## GeSi3 (C2)
r²SCAN results
mean atomic volume: 18.9 A^3/atom

## InGaP2 (Pm), neutral Ga-on-In antisite (site 1 of 3), 24-atom cell
GGA-PBEsol results
average nearest-neighbor outward relaxation at the defect site: -0.120 Å
largest displacement magnitude among host-lattice atoms: 0.157 Å

## TiSiO4 (110) surface (I4_1md), 4.4 Å thick film
GGA-PBE results
mean NN distance: 1.746 Å
height difference between the highest and lowest nuclei in the film: 4.045 Å
minimum atomic pair distance r_min: 1.698 Å

## PtAl (110) surface (P4/mmm), 13.5 Å thick film
DFT-LDA results
WF: 4.94 eV

## SrHF (F-43m)
r²SCAN results
D_calc: 3.634 g/cc
mean NN distance: 2.518 Å
average bond length from F to its 4 closest atoms: 2.518 Å
average bond length from H to its 4 closest atoms: 2.518 Å

## Ta6AuAg (Pm-3), Pd substituting for Ag, 1 in 4
GGA-PBE results
remark: doubtful: it includes the strain energy of another functional's geometry
substitution energy: -1.67 eV

## BaGe5 (Imma)
GGA-PBEsol results
unit cell dimension a: 4.859 Å
lattice constant b: 8.266 Å
lattice constant c: 13.58 Å
D_calc: 6.094 g/cc
mean NN distance: 2.716 Å
minimum atomic pair distance r_min: 2.570 Å
measured: a = 4.873, b = 8.342, c = 13.72 Å (293 K, diffraction, on the paper's own axes)

## ScCl3, two-dimensional (2D) nanosheet
HSE03 results
calculated E_gap: 5.21 eV

## orthorhombic GeS (Pnma), sheet, 1 layer
rVV10 results
CBM depth below vacuum: 3.37 eV
measured: GeS (Pnma): electron affinity 4.11 eV (photoemission ionisation energy minus band gap)

## MnFeGe4 (100) surface (I422), 11.9 Å thick film
MACE-MPA-0 (machine-learned potential) results
E_surf: 1.11 J m⁻²

## ordered YSc0.5Al0.5N2 (R3m), neutral V_{Al}, 32 atoms/cell
GGA-PBEsol results
remark: doubtful: the moment doesn't fit the electron count, so bands are partly filled on this k-mesh
net μ_spin per cell: 1.72 Bohr magnetons
maximum site-projected spin moment: 0.207 Bohr magnetons

## YCl3 (C2/m), sheet, 1 layer
HSE06@PBE results
calculated direct gap Eg,dir: 6.639 eV

## GeSb2Se2Te2 (R3m), sheet, 2 layers
rev-vdW-DF2 results
remark: doubtful
valence band maximum below the vacuum level: 5.25 eV

## WMoN2 (Imm2), (100) surface, 5.7 Å film
r²SCAN results
WF: 4.54 eV

## ordered PbSe0.5S0.5 (P4/mmm)
GGA-PBE results
D_calc: 7.605 g/cc
mean NN distance: 3.061 Å
average bond length from S to its 6 closest atoms: 3.061 Å
average bond length from Se to its 6 closest atoms: 3.061 Å

## TiSiC2 (P3m1), P_{C} (site 6 of 8), 1 of 24 replaced
GGA-PBEsol results
unit cell dimension a: 3.201 Å
lattice constant c: 21.35 Å
average of the 4 shortest interatomic distances from the doping site: 2.273 Å
volume change per atom: 2.350 %

## HfMoN2O2 (C2/m), (110) surface, 7.5 Å film
r²SCAN results
mean NN distance: 1.849 Å
height difference between the highest and lowest nuclei in the film: 6.615 Å
minimum atomic pair distance r_min: 1.711 Å

## Ag (11-20) surface (R-3m), 4.3 Å thick film
GGA-PBEsol results
density of states N(E) averaged over approximately EF ± 0.2 eV: 0.314 states/eV per atom

## ordered ZnS0.6Se0.4 (Cm), neutral V_{Zn} (site 4 of 5), 30-atom supercell, referenced to the pure elements
vdW-DF2 results
remark: doubtful: it includes the strain energy of another functional's geometry
defect formation energy: 3.31 eV

## ordered In0.5Ga0.5N (P3m1), Hg_{In}, 1 of 9 replaced
PET-OMat-S (machine-learned potential) results
substitution energy: 3.01 eV

## diamond cubic Si (Fd-3m), (111) surface, 12.6 Å film, hydrogen-capped
HSEsol results
calculated direct gap Eg,dir: 2.444 eV
measured: bulk Si (Fd-3m): smallest direct gap 3.4 eV (300 K)

## Bi2Te3 (R-3m), two-dimensional (2D) nanosheet, N = 3 layers
DFT-LDA results
valence band maximum below the vacuum level: 4.97 eV
measured: Bi2Te3 (R-3m): ionisation energy 5.3 eV (photoemission threshold)

## Janus SnSSe, two-dimensional (2D) nanosheet, N = 4 layers
optB88-vdW results
remark: doubtful
CBM depth below vacuum: 6.17 eV

## LaScSi2O7 (C2)
HSE results
calculated maximum gap around the Fermi energy: 6.566 eV
calculated E_gap (HOMO-LUMO): 6.566 eV

## ordered Mg0.5Zn0.5O (10-10) surface (R-3m), 5.2 Å thick film
GGA-PBEsol results
E_surf: 1.78 J m⁻²

## ordered AlP0.5As0.5 (11-20) surface (R3m), 9.9 Å thick film
GGA-PBEsol results
CBM depth below vacuum: 4.73 eV

## InAl2NP2 (11-20) surface (P3m1), 7.5 Å thick film
HSEsol results
valence band maximum below the vacuum level: 5.78 eV

## spinel Ni2GeO4, neutral V_{O}, 28 atoms/cell
GGA-PBEsol results
remark: doubtful: the moment doesn't fit the electron count, so bands are partly filled on this k-mesh
net μ_spin per cell: 15.81 Bohr magnetons
maximum site-projected spin moment: 1.551 Bohr magnetons

## SnZnSe2 (R3m), two-dimensional (2D) nanosheet, 1L nanosheet
r²SCAN results
remark: doubtful: it includes the strain energy of another functional's geometry
ΔEf: -0.49 eV atom⁻¹

## La2CdSnO6 (001) surface (P2_1/c), 12.0 Å thick film
GGA-PBEsol results
calculated E_gap: 1.68 eV

## La4Zr3O12 (R-3)
HSE06@PBE results
calculated E_gap: 5.88 eV

## Ti4AlC2Sb (P-6m2), Ge substituting for Al, 1 in 4
GGA-PBE results
density of states N(E) averaged over approximately EF ± 0.4 eV: 0.499 states/eV per atom